| Compound | Symmetry | System | Method | Remark | Result | experiment |
|---|---|---|---|---|---|---|
| monoclinic ordered Cd0.4Hg0.6S0.4Se0.6 | No. 8 | biaxially strained by -2.4% in the (100) plane | B1WC | - | calculated minimum vertical band gap 0.484 eV | - |
| orthorhombic ZrGe2SiO8 | No. 65 | - | r2SCAN | - | mass density 5.542 g/cm³; avg. NN distance rNN 1.863 Å; a 6.204 Å; unit-cell parameter b 6.420 Å; cell length c 5.907 Å; ⟨dNN⟩ (Zr site, 6-fold coordination) 2.059 Å | - |
| rhombohedral WNi2Si3 | No. 160 | - | r2SCAN | - | ΔEf -0.15 eV per atom | - |
| tetragonal MoSiC2 | No. 115 | at p = 7.5 GPa | r2SCAN | - | near-Fermi-level density of states (DOS, window half-width ≈ 0.2 eV) 0.684 states/eV per atom; average Fermi velocity 3.835 10⁵ m/s | - |
| monoclinic SrPbBi4O8 | No. 8 | - | r2SCAN+D3(BJ) | - | average volume per atom 17.8 Å3/atom | - |
| MgNi6Ga | P4/mmm | - | HSE06 | - | ΔEf -0.23 eV per atom | - |
| K2MnGeF6 | R-3 | +2% biaxial strain in the (0001) plane | WC | - | net magnetization 0.50 μB per atom | - |
| triclinic C7H3ClN2O2 | No. 2 | - | mBEEF | - | calculated minimum vertical band gap 2.978 eV | - |
| B4BiAsSb2 | Amm2 | - | r2SCAN | - | strong optical absorption onset E_onset at 10 μm⁻¹ 2.654 eV; reflectivity at 589 nm 34.59 %; n(589 nm) 3.854; extinction coefficient k at 589 nm 0.084; n(193 nm) 1.821; extinction coefficient k at 193 nm 3.253 | - |
| hexagonal La5ZnPb3 | No. 193 | biaxially strained by +0.8% in the (0001) plane | r2SCAN+rVV10 | - | calculated electronic band gap 0.00 eV | - |
| hexagonal Hf3Zr3AgSb2 | No. 189 | - | TPSS | - | near-Fermi-level density of states (DOS, window half-width ≈ 0.2 eV) 0.675 states/eV per atom | - |
| C3H5NO2 | P-1 | - | r2SCAN+D3(BJ) | - | average volume per atom 8.2 Å3/atom | - |
| hexagonal Sb3Te4 | No. 176 | - | PBEsol | - | near-Fermi-level density of states (DOS, window half-width ≈ 0.4 eV) 0.533 states/eV per atom | - |
| tetragonal Ba2AgSbO6 | No. 87 | ε_[001] = -1.2%, uniaxial | r2SCAN | - | average volume per atom 14.5 Å3/atom | - |
| Sr4PSbICl | P1 | - | WC | doubtful: it includes the strain energy of another functional's geometry | ΔEf -1.63 eV per atom | - |
| tetragonal Hf2Ti2IrCu | No. 123 | biaxially strained by -3.6% in the (001) plane | vdW-DF-C09 | - | near-Fermi-level density of states (DOS, window half-width ≈ 0.2 eV) 0.558 states/eV per atom | - |
| cubic Sr2ScAuO6 | No. 225 | at p = 6 GPa | PBEsol0 | - | calculated minimum vertical band gap 4.114 eV | - |
| trigonal VW2Se4Te2 | No. 156 | constrained to the TaW2Se4Te2 lattice | r2SCAN | - | net magnetization 0.11 μB per atom | - |
| HoBi2O4Cl | P4/mmm | - | Hartree-Fock | - | average volume per atom 17.5 Å3/atom | volume = 16.46 Å³/atom (diffraction) |
| monoclinic Pd2AgSn6 | No. 12 | - | r2SCAN | - | mass density 8.294 g/cm³; avg. NN distance rNN 2.780 Å; unit-cell parameter b 4.306 Å; cell length c 9.159 Å; lattice angle β of the conventional cell 126.1 deg; ⟨dNN⟩ (Pd site, 9-fold coordination) 2.850 Å | - |
| monoclinic CuCPS | No. 6 | - | PET-OMat-S (machine-learned potential) | - | average volume per atom 19.5 Å3/atom | - |
| orthorhombic PbSiGe2 | No. 38 | [100] axis strained by +1.6%, remaining dimensions unchanged | r2SCAN | - | avg. NN distance rNN 2.500 Å; minimum first-shell distance around Si 2.409 Å; longest center-to-vertex distance in the Si coordination polyhedron 2.703 Å | - |
| trigonal Ba3Nb2TiO9 | No. 164 | - | MACE-MPA-0 (machine-learned potential) | - | average volume per atom 14.0 Å3/atom | - |
| Ru7Al2 | P-3m1 | - | BEEF-vdW | - | near-Fermi-level density of states (DOS, window half-width ≈ 0.2 eV) 0.943 states/eV per atom; spin polarization P close to the Fermi level -14.53 %; largest local spin magnetic moment μ_spin 1.157 μB | - |